First-principles data

Nd2Ir3RhGe4 [P-4m2], at 5 GPa | r²SCAN (remark: 4f levels left out) | computed electronic band gap 0.00 eV
silicon disulfide [C2221] | GGA-PBEsol | computed electronic band gap 2.50 eV
PbSnMgTe3 [Imm2] | GW (G₀W₀@HSE06) | computed electronic band gap 0.52 eV
ordered Ge1.5Si0.5C [Cm], at 2.5 GPa | HSE | computed electronic band gap 0.00 eV
Nb10Pb7 [P-31m], -2.4% biaxial strain in the (0001) plane | HISS | computed electronic band gap 0.00 eV
NaBrF6 [R-3m] | PBE0 | computed electronic band gap 5.43 eV
Li3NpO4 [Fmmm] | HSE06+SOC | computed electronic band gap 2.56 eV
YPt2P2 [P4/nmm] | HSE | computed electronic band gap 0.00 eV
ZrHfSnSe6 [P3m1] | r²SCAN | computed electronic band gap 0.69 eV
CsCl3 [R-3m] | GW (G₀W₀@PBE) | computed electronic band gap 5.86 eV
Ag2CdZn3Ga2S8 [P1], +3% uniaxial strain along [010] | HSE | computed electronic band gap 2.64 eV
SrPtSb2O6 [R3] | HSE | computed electronic band gap 2.52 eV
ordered In0.625Ga0.375S [Pm] | GW (G₀W₀@PBEsol) | computed electronic band gap 1.71 eV
germanium tetrabromide [I-42m], at 3 GPa | HSE06+D3 | computed electronic band gap 3.94 eV
Co2S [Cmcm] | vdW-DF | computed electronic band gap 0.00 eV
ZrTa2SiC4 [R3m] | LAK | computed electronic band gap 0.00 eV
ScHfNO2 [I212121], +2% biaxial strain in the (001) plane | DFT-LDA | computed electronic band gap 2.02 eV
ordered Ta0.5Nb0.5Fe2 [P-3m1] | r²SCAN | computed electronic band gap 0.00 eV
GdHgGa [P63/mmc] | DFT-LDA | computed electronic band gap 0.00 eV
Ba2AuO2F [R-3m] | DD-r²SCANH | computed electronic band gap 4.81 eV
Ni3In [I4/mmm] | r²SCAN | computed electronic band gap 0.00 eV [expt.: Ni3In (P63/mmc): band gap = 0 eV (a metal, no gap)]
ScV2 [P6/mmm], +3% biaxial strain in the (0001) plane | rSCAN | computed electronic band gap 0.00 eV
hexagonal cadmium telluride, +4.5% shear strain between [0001] and [11-20] | GGA-PBEsol | computed electronic band gap 0.66 eV [expt.: CdTe (P63mc): band gap = 1.47 eV (film, UV-Vis absorption)]
In4Ga4Se7Te [P3m1] | PBEsol0 | computed electronic band gap 1.51 eV